[r2SCAN+rVV10] cesium germanium iodide (R3m, #160), neutral missing cesium atom, calculated in a cell of 45 atoms: calculated largest gap near EF = 1.246 eV, calculated E_LUMO − E_HOMO = 0.000 eV [measured: undoped CsGeI3 (R3m): band gap 1.63 eV]
[DFT (PBEsol)] ordered Cd0.5Zn0.5S0.5Se0.5 (Pmc21, #26), neutral antisite selenium on the sulfur sublattice, calculated in a cell of 32 atoms: mean radial displacement of the defect's first coordination shell (positive outward) = 0.091 Å, maximum displacement of a host atom from its unrelaxed position = 0.099 Å
[DFT-LDA] θ-TaN (P-6m2), (11-20) surface, 8.9 Å film: work function φ = 4.68 eV [measured: TaN (phase not stated): work function 4.3 eV (film, approximate, gate metal)]
[MACE-MPA-0 (machine-learned potential)] BiCu (P63/mmc), (11-20) surface, 8.8 Å film: surface energy σ = 0.52 J m⁻²